Simulation summary

Mo2V3ZrN6 (space group P3m1) was studied in MACE-MPA-0 (machine-learned potential), where its formation energy per atom equals -0.8 eV atom⁻¹.

Within DFT (PBEsol), a neutral Sc vacancy in ScAgGa (space group P-6m2) (36-atom cell, from the pure elements) is found to have a formation energy E_f of 2.6 eV.

LaScTiIr2 (space group I-4m2) was studied in MACE-MPA-0 (machine-learned potential), where its compression modulus equals 111 GPa.

GaLa5Se4(100) surface (space group I4/m) (4.8 Å thick film) was studied in r2SCAN+D4, where its average DOS within approximately ±0.2 eV of the Fermi level equals 0.757 states/eV per atom.

Within hybrid DFT (HSE06), Ir substituting for Ti in ilmenite-type ZnTiO3 (space group R-3) (12.5% Ir) is found to have a calculated width of the largest electronic gap close to EF of 1.645 eV, a calculated ε(lowest unoccupied) − ε(highest occupied) of 1.608 eV, a total magnetic moment per cell of 1 Bohr magnetons and a maximum local spin moment of 0.717 Bohr magnetons. When undoped ZnTiO3 (R-3) is measured, the band gap is 3.1 eV.

Within DFT (PBEsol), In2Ir (space group I4/mcm) is found to have an average volume per atom of 20 Å³/atom.

A lithium dopant on a tantalum site in TaSi2 (space group P3_212) (1/9 substitution) was studied in DFT (PBEsol), where its average DOS within approximately ±0.4 eV of the Fermi level equals 0.278 states/eV per atom.

Within HSE06+D3(BJ), Zr4TaS10 (space group C2/m) is found to have a calculated band gap Eg of 0.0 eV.

Fe substituting for Cu in CoPtPdCu (space group P4mm) (1 in 8) was studied in DFT (r2SCAN), where its substitutional energy equals -0.3 eV.

Y4Rh (space group I-42d) was studied in DFT (PBEsol), where its unit cell dimension a equals 8.485 angstrom and its lattice constant c equals 7.922 angstrom.

MgS (space group F-43m) was studied in PET-OMat-S (machine-learned potential), where its G_Hill equals 19.55 GPa, its Young's modulus E in the Hill approximation equals 52.48 GPa, its elastic modulus C11 equals 70.45 GPa, its elastic modulus C12 equals 47.74 GPa, its elastic modulus C44 equals 28.14 GPa and its Poisson's ratio (Hill) equals 0.342.

Within hybrid DFT (HSE06), a sulfur dopant on a tellurium site in HgCd2Se2Te (space group Imm2) (1/5 substitution) is found to have a calculated width of the largest electronic gap close to EF of 0.803 eV and a calculated ε(lowest unoccupied) − ε(highest occupied) of 0.803 eV.

Within PET-OMat-S (machine-learned potential), Mg2Si (space group Fm-3m) is found to have a longitudinal sound velocity vl (polycrystalline) of 7.871 km/s, an aggregate shear-wave velocity VS of 4.818 km/s and a Debye temperature from elastic wave velocities of 569.5 K. In the lab, it shows a Debye temperature of 578 K (from elastic constants, from measured elastic constants).

HfTiTa2Cr2 (space group C2/m) was studied in SevenNet-0 (machine-learned potential), where its average volume per atom equals 16 Å³/atom.

Within DFT (r2SCAN), a neutral titanium vacancy (next to 4 Ti and 12 Zn) in Zn8Ti3Hf (space group P3m1) (36-atom cell, chemical potentials of the pure elements) (remark: doubtful) is found to have a formation energy E_f of 2.5 eV.

PbMgF6(11-20) surface (space group R-3) (10.6 Å thick film) was studied in DFT (r2SCAN), where its mean NN distance equals 1.992 angstrom, its separation of the film's two opposite outermost atomic planes equals 10.16 angstrom and its min. internuclear distance equals 1.913 angstrom.

A freestanding sheet of YHBrI (space group P-3m1) (1 ML) was studied in r2SCAN+rVV10, where its formation energy per atom equals -1.7 eV atom⁻¹.

A neutral arsenic vacancy (site 4 of 7) in Al2GaIn4As7 (space group Cm) (42-atom simulation cell) was studied in hybrid DFT (HSE06) (remark: doubtful), where its calculated width of the largest electronic gap close to EF equals 1.071 eV, its total magnetic moment per cell equals 0.250 Bohr magnetons and its maximum local spin moment equals 0.032 Bohr magnetons.

A neutral Ge-on-Se antisite (site 3 of 5) in Ge7SSe5Te (space group Cm) (42-atom cell, from the pure elements) was studied in MACE-MPA-0 (machine-learned potential), where its formation energy E_f equals 1.2 eV.

A neutral scandium vacancy (6-fold site) in Sc5NCl8 (space group C2/m) (28-atom simulation cell) was studied in DFT (r2SCAN) (remark: doubtful: the moment doesn't fit the electron count, so bands are partly filled on this k-mesh), where its total magnetic moment per cell equals 1.667 Bohr magnetons and its maximum local spin moment equals 0.133 Bohr magnetons.

Within v2-sregTM, the (010) surface of HfZr2N (space group Immm) (4.4 Å film) is found to have a vacuum work function of 3.4 eV.

AgCsTeS3(001) surface (space group P2_1/c) (8.2 Å thick film) was studied in DFT (PBEsol), where its surface formation energy equals 0.2 J/m^2.

Within DD-r2SCANH, Zr3Ca3Te3S2O16 (space group P1) (two solute atoms far from each other) is found to have a calculated width of the largest electronic gap close to EF of 4.401 eV and a calculated ε(lowest unoccupied) − ε(highest occupied) of 4.401 eV.

Within DFT (PBEsol), Hg4MgS4Se (space group Imm2) is found to have an average volume per atom of 26 Å³/atom.

Within DFT (PBEsol), Ga3ZnLa(001) surface (space group P2_1/m) (5.7 Å thick film) is found to have a surface formation energy of 0.8 J/m^2.

Within DFT (r2SCAN), a gallium dopant on a silicon site in Pd2La3Si2N3 (space group I4/mmm) (1/10 substitution) is found to have a unit cell dimension a of 3.904 angstrom, a lattice constant c of 22.60 angstrom, a ⟨dNN⟩ at the dopant site of 1.901 angstrom and a volume change per atom of 0.346 %.

Within PET-OMAD-S (machine-learned potential), Al4InAs3Sb2 (space group Imm2) is found to have a G_Hill of 29.02 GPa, a Young's modulus E in the Hill approximation of 74.29 GPa, a Poisson's ratio (Hill) of 0.280, an empirical-model Hv of 4.382 GPa, a longitudinal sound velocity vl (polycrystalline) of 4.667 km/s and an aggregate shear-wave velocity VS of 2.580 km/s.

Cr2Ti2C3 (space group C2/m) was studied in DFT (r2SCAN), where its calculated band gap Eg equals 0.0 eV.

Within rev-vdW-DF2, the (10-10) surface of LaAu2AgAl2 (space group P-3m1) (11.5 Å film) is found to have an average DOS within approximately ±0.2 eV of the Fermi level of 0.624 states/eV per atom.

Within PET-MAD-S 1.6 (machine-learned potential), Al2B2PSb2As (space group Cm) is found to have a mixing enthalpy with respect to Cm Al2B2PAs3 and Cm Al2B2PSb3 of 74.68 meV atom⁻¹.

Within rev-vdW-DF2, a neutral gallium vacancy in GaPd2La5 (space group Fmmm) (32-atom simulation cell) (remark: doubtful: the average over energy may be far from the value at the Fermi level itself, and can even change the other way) is found to have an average DOS within approximately ±0.4 eV of the Fermi level of 1.166 states/eV per atom.

Within LAK, a neutral selenium vacancy (site 4 of 6) in Cd5Mg3Se8 (space group Pm) (32-atom cell, chemical potentials of the pure elements) (remark: doubtful: it includes the strain energy of another functional's geometry) is found to have a formation energy E_f of 3.3 eV.